C16H8Cl2N2O2S2 (P-1): theory against experiment

Volume. Calculations give 11.2 Å³/atom with r2SCAN+rVV10. Experiment gives 11.49 Å³/atom (93 K, diffraction).